tetragonal Sn4AgPd3Ca2 [P-4m2, tetragonal] by PBEsol -> mean atomic volume 22.2 Å^3/atom
monoclinic Au2Ag2Pt [Cm, monoclinic] by r²SCAN -> mean atomic volume 16.9 Å^3/atom
hexagonal PdSrSb [P63/mmc, hexagonal] by OFR2 -> mean atomic volume 26.6 Å^3/atom
LiY2Cu2 [P4/mbm], at 2 GPa by PET-MAD-S 1.6 (machine-learned potential) -> mean atomic volume 20.7 Å^3/atom
orthorhombic CoNiRhRu [Cmm2, orthorhombic] by PET-OMat-S (machine-learned potential) -> mean atomic volume 12.9 Å^3/atom
cubic Sr3GeO5 [P-43m, cubic] by rSCAN -> mean atomic volume 16.6 Å^3/atom
hexagonal Pt5Mo [P-62m, hexagonal] by EAM (force field) -> mean atomic volume 15.4 Å^3/atom
trigonal VTiZr2S8 [P-3m1, trigonal] by LDA -> mean atomic volume 18.6 Å^3/atom
tetragonal YSe2 [P42/mnm, tetragonal] by BLYP -> mean atomic volume 33.0 Å^3/atom
cubic OsAc2NaSe6 [Fm-3m, cubic] by PET-OMat-S (machine-learned potential) -> mean atomic volume 26.3 Å^3/atom
tetragonal ordered Pt3In0.5Al0.5 [P4/mmm, tetragonal] by MACE-MPA-0 (machine-learned potential) -> mean atomic volume 15.9 Å^3/atom
HgCd3SeTe3 [Cm] by PET-OMAD-S+D3(BJ) (machine-learned potential) -> mean atomic volume 31.6 Å^3/atom
monoclinic Mo2La2C3 [C2/m, monoclinic], +3% (100) biaxial strain by PBEsol -> mean atomic volume 16.5 Å^3/atom
tetragonal Ga2Fe5Si [I4/mmm, tetragonal] by MACE-MPA-0 (machine-learned potential) -> mean atomic volume 11.9 Å^3/atom
tetragonal Sn4CdSe5 [I4/m, tetragonal] by N12 -> mean atomic volume 26.1 Å^3/atom
orthorhombic C4H12Si [Pnma, orthorhombic], under 8 GPa by PET-OMat-S+D3(BJ) (machine-learned potential) -> mean atomic volume 6.5 Å^3/atom
hexagonal AsSeF [P63mc, hexagonal] by WC -> mean atomic volume 19.4 Å^3/atom
triclinic ordered Hf0.5Ti0.5Nb0.5Ta0.5C2 [P-1, triclinic], -0.8% (100) biaxial strain by HSE06 -> mean atomic volume 11.0 Å^3/atom
N-Nb2O5, +1% (001) biaxial strain by HSE06 -> mean atomic volume 14.2 Å^3/atom; vs measured: unstrained Nb2O5 (C2/c): volume 11.91 Å³/atom (diffraction)
tetragonal SnBa5 [P4/mmm, tetragonal] by PET-OMat-S (machine-learned potential) -> mean atomic volume 55.9 Å^3/atom
cubic PbSe [Pm-3m, cubic] by SCAN+rVV10 -> mean atomic volume 26.1 Å^3/atom; vs measured: PbSe (Fm-3m): volume 28.71 Å³/atom (diffraction)
trigonal TiTa2Si2C5 [P3m1, trigonal], under 20 GPa by SevenNet-0 (machine-learned potential) -> mean atomic volume 11.4 Å^3/atom
cubic Mo [Fm-3m, cubic] by EAM (force field) -> mean atomic volume 17.5 Å^3/atom; vs measured: Mo (Im-3m): volume 15.58 Å³/atom (diffraction)
monoclinic AlFeO4 [P21/c, monoclinic] by PBEsol (remark: not the ground state) -> mean atomic volume 8.9 Å^3/atom